Calculated properties

Na2CrF4 (P2_1/c) by r²SCAN+U -> formation energy per atom -2.87 eV/atom
ordered CuSe1.5S0.5 (P2_1) by r2SCAN -> density 5.94 g/cm^3, energy above the convex hull of competing phases 34 meV/atom, cohesive energy 3.18 eV/atom, density of states at the Fermi level 0.55 per eV per atom
Fe2O2F (C2/c) by r2SCAN -> magnetic moment per atom 0.00 Bohr magnetons per atom
BeZrN2 (Pnma) by HSE06, on the structure from r²SCAN -> electronic contribution to the relative permittivity at the HSE06 level 6.87
Sr2PtTiO6 (I4/m) by HSE06 -> mean atomic volume 12.0 Å³ per atom
Tl3MnBr5 (C2/c) by r²SCAN+rVV10 -> density 6.60 g/cm^3, energy above the convex hull of competing phases 41 meV/atom, cohesive energy 3.01 eV/atom
Gd(OH)2Cl (P2_1/m) by r2SCAN -> mean atomic volume 12.1 Å³ per atom [experiment: volume 12.00 Å³/atom (141 K, diffraction)]
FeOF (Pna21) by r²SCAN+rVV10 -> max. atomic moment 3.71 μB, magnetization 0.00 T, energy change from FM to the most stable non-FM ordering -308 meV per magnetic atom [experiment: FeOF (tetragonal, P42/mnm): ordered moment 4.8 μB (for Fe, neutron diffraction)]
Li5Cu2C12 (P-3m1) by PBE -> mean atomic volume 10.8 Å³ per atom
Li3Nb4O8 (P2/m), spin-paired calculation by PBE -> formation energy per atom -2.39 eV/atom
NaMnVO4 (Cc) by r²SCAN+U -> magnetic moment per atom 0.00 Bohr magnetons per atom
Sr3Er2O6 (R-3c) by r2SCAN -> formation energy per atom -3.34 eV/atom